First-principles data

According to DFT-r2SCAN, CsCl-type YAg has a lattice constant a of 3.625 Å. As measured, it has a = 3.62 Å (CsCl type, 298 K).
According to DFT-r2SCAN, Rh at the Ir position (Rh_Ir) (next to 12 Ir) in tetragonal Ir3Cu (P4/mmm, no. 123) (8.33% Rh doping) has a lattice constant a of 2.716 Å, a lattice constant c of 7.358 Å, a mean distance from the doped site to its 12 nearest neighbours of 2.690 Å and a change in volume per atom of -0.300 %.
At the DFT-HSE06 level, rhombohedral Cs3Rb2CuSb2 (R-3m, no. 166) shows a lattice constant a of 6.377 Å, a lattice constant c of 29.28 Å, a density of 4.236 g/cm³, a mean distance to the nearest neighbour of 3.328 Å and a shortest distance between two atoms of 2.524 Å.
At the DFT-r2SCAN level, tetragonal Y3Pd2Ga (P4/mmm, no. 123) shows a lattice constant a of 3.498 Å and a lattice constant c of 10.74 Å.
At the DFT-r2SCAN level, hexagonal Zr3Pt2NiAl3 (P-62m, no. 189) shows a lattice constant a of 7.058 Å, a lattice constant c of 3.569 Å, a density of 8.665 g/cm³, a mean distance to the nearest neighbour of 2.639 Å and a mean distance from Pt to its 9 nearest neighbours of 2.778 Å.
According to DFT-r2SCAN, YZrN2 (R-3m) has a lattice constant a of 3.325 Å and a lattice constant c of 16.48 Å.
At the DFT-r2SCAN level, VRuFePt (Pmmm) (remark: doubtful) shows a lattice constant a of 3.597 Å, a lattice constant b of 3.821 Å and a lattice constant c of 3.977 Å.
At the DFT-HSE06 level, rhombohedral cadmium cyanamide (R-3m, no. 166) shows a lattice constant a of 3.570 Å and a lattice constant c of 14.49 Å. Experiment gives it a = 3.532, c = 14.555 Å (diffraction).
According to DFT-r2SCAN, hexagonal Ti3SiGe2 (P6_3/mmc, no. 194) has a lattice constant a of 3.572 Å and a lattice constant c of 18.67 Å.
At the DFT-PBEsol level, rhombohedral In5Bi (R32, no. 155) shows a lattice constant a of 5.709 Å and a lattice constant c of 17.04 Å.
According to DFT-PBEsol, tetragonal Zr3Mn2Au (P4/mmm, no. 123) has a lattice constant a of 3.161 Å, a lattice constant c of 10.11 Å, a density of 9.543 g/cm³, a mean distance to the nearest neighbour of 2.742 Å and a shortest distance between two atoms of 2.681 Å.
At the DFT-PBEsol level, triclinic PbSnSTe (P1, no. 1) shows a lattice constant a of 4.297 Å, a lattice constant b of 7.363 Å and a lattice constant c of 7.571 Å.
At the DFT-r2SCAN level, delafossite AgInO2 (R-3m) shows a lattice constant a of 3.290 Å and a lattice constant c of 18.96 Å. As measured, it has a = 3.276, c = 18.875 Å (3-layer polytype, powder X-ray diffraction).
At the DFT-r2SCAN level, SrRu2O6 (P-31m) shows a lattice constant a of 5.267 Å and a lattice constant c of 5.110 Å. As measured, it has a = 5.207, c = 5.222 Å (7.5 K, neutron powder diffraction).
According to DFT-r2SCAN, Cu at the Zr position (Cu_Zr) (6-fold site) in hexagonal zirconium monoxide (substitution level 1/18) has a lattice constant a of 5.296 Å, a lattice constant c of 3.165 Å, a mean distance from the doped site to its 6 nearest neighbours of 2.304 Å and a change in volume per atom of -0.450 %.
At the DFT-r2SCAN level, Ta at the vanadium position (Ta_V) in AlB2-type vanadium diboride (substitution level 1/8) shows a lattice constant a of 3.001 Å, a lattice constant c of 3.060 Å, a mean distance from the doped site to its 12 nearest neighbours of 2.343 Å and a change in volume per atom of 2.633 %.
At the DFT-r2SCAN level, hexagonal BaNi2Si (P6_3/mmc, no. 194) shows a lattice constant a of 4.043 Å and a lattice constant c of 11.14 Å.
According to DFT-r2SCAN, N at the Se position (N_Se) in tetragonal Nb5Se4 (I4/m, no. 87) (substitution level 1/12) has a lattice constant a of 9.886 Å, a lattice constant c of 3.420 Å, a mean distance from the doped site to its 6 nearest neighbours of 2.350 Å and a change in volume per atom of -1.989 %.
At the DFT-PBEsol level, Zr at the Ta position (Zr_Ta) in hexagonal TaMnGe (P-62m, no. 189) (substitution level 1/9) (remark: doubtful) shows a lattice constant a of 6.457 Å, a lattice constant c of 3.540 Å, a mean distance from the doped site to its 11 nearest neighbours of 2.808 Å and a change in volume per atom of 1.670 %.
According to DFT-r2SCAN, ScZr12Zn3 (P4/mmm) has a lattice constant a of 4.389 Å and a lattice constant c of 17.61 Å.
According to r²SCAN+D3(BJ), Sb2SSe2 (C2/m) has a lattice constant a of 6.888 Å, a lattice constant b of 3.977 Å, a lattice constant c of 9.777 Å, a density of 5.529 g/cm³, a mean distance to the nearest neighbour of 2.800 Å and a mean distance from Sb to its 6 nearest neighbours of 2.834 Å.
At the DFT-r2SCAN level, Ge at the Pb position (Ge_Pb) in cubic Y3PbC (Pm-3m, no. 221) (substitution level 1/8) shows a lattice constant a of 4.898 Å, a mean distance from the doped site to its 12 nearest neighbours of 3.414 Å and a change in volume per atom of -0.769 %.
At the DFT-r2SCAN level, B at the C position (B_C) (site 1 of 2) in hexagonal Ti4C3As (P6_3/mmc, no. 194) (5.56% B doping) shows a lattice constant a of 3.148 Å, a lattice constant c of 21.92 Å, a mean distance from the doped site to its 6 nearest neighbours of 2.222 Å and a change in volume per atom of 0.515 %.
At the DFT-r2SCAN level, rhombohedral MgScS2 (R-3m, no. 166) shows a lattice constant a of 3.639 Å and a lattice constant c of 18.51 Å.